hybrid DFT (HSE06) gives Sr3Ga2O6 (#167) an enthalpy of formation of -2.39 eV/atom.
DFT-PBEsol predicts that Ba2SrIn2As4 (#12) has an enthalpy of formation of -0.85 eV/atom.
HSE06+D3(BJ) predicts that Ti3S4Te2 (#12) has an enthalpy of formation of -1.31 eV/atom.
PET-OMAD-S (machine-learned potential) predicts that TaMoN2 (#25) (Pmm2 chemical order, 17% hetero-pairs) has an enthalpy of formation of -0.95 eV/atom.
hybrid DFT (HSE06) predicts that Pt3AgCu4 (#25) (remark: doubtful: it includes the strain energy of another functional's geometry) has an enthalpy of formation of -0.10 eV/atom.
MACE-MPA-0 (machine-learned potential) gives Ca3MgSi6 (#6) (remark: doubtful: it relaxed to a cell whose proportions differ from the given one's by over 8%) an enthalpy of formation of -0.10 eV/atom.
r2SCAN+rVV10 gives V3Se2Te4 (P-6m2) an enthalpy of formation of -0.52 eV/atom.
DFT (LDA) gives Li5AsO5 (#12) an enthalpy of formation of -2.07 eV/atom.
MS2 gives AlIn2N2P (Imm2) (remark: doubtful: it includes the strain energy of another functional's geometry) an enthalpy of formation of -0.34 eV/atom.
MS-PBEl gives SrO4 (strontium superoxide) (#15) (remark: doubtful: it includes the strain energy of another functional's geometry) an enthalpy of formation of -0.92 eV/atom.
DFT-PBEsol predicts that RhGe (F-43m) has an enthalpy of formation of 0.03 eV/atom. Experiment gives RhGe (Pnma) a formation enthalpy of -113.8 kJ/mol (direct synthesis calorimetry).
TPSS gives HfSnPtTe6 (#8) (remark: doubtful: it includes the strain energy of another functional's geometry) an enthalpy of formation of -0.38 eV/atom.
DFT-PBEsol gives Ir6CdAl5 (#65) an enthalpy of formation of -0.73 eV/atom.
DFT (r2SCAN) predicts that Zr2TeSe (#2) has an enthalpy of formation of -1.20 eV/atom.
PET-OMat-S (machine-learned potential) gives Ba2ZnSbBi (Cmc21) an enthalpy of formation of -0.76 eV/atom.
PET-MAD-S 1.6+D3(BJ) (machine-learned potential) predicts that TeAsI (C2/m) has an enthalpy of formation of -0.26 eV/atom.
DFT-PBEsol predicts that Co3Pt2Si5 (#12) has an enthalpy of formation of -0.43 eV/atom.
DFT-PBEsol predicts that AgSn (R-3m) has an enthalpy of formation of 0.02 eV/atom.
SevenNet-l3i5+D3(BJ) (machine-learned potential) gives CdHgZn2Te4 (#6) an enthalpy of formation of -0.31 eV/atom.
MACE-MPA-0 (machine-learned potential) gives CrPt6In (#123) an enthalpy of formation of -0.31 eV/atom.
SevenNet-0+D3(BJ) (machine-learned potential) gives HfGeN2O (#107) an enthalpy of formation of -1.33 eV/atom.
vdW-DF-cx predicts that V2MoS2Se4 (P3m1) (remark: doubtful: it includes the strain energy of another functional's geometry) has an enthalpy of formation of -0.89 eV/atom.
PET-OMat-S (machine-learned potential) gives Y4ScP5 (#87) an enthalpy of formation of -1.61 eV/atom.
vdW-DF2 predicts that HfFeZn4 (#216) (remark: doubtful: it includes the strain energy of another functional's geometry) has an enthalpy of formation of -0.02 eV/atom.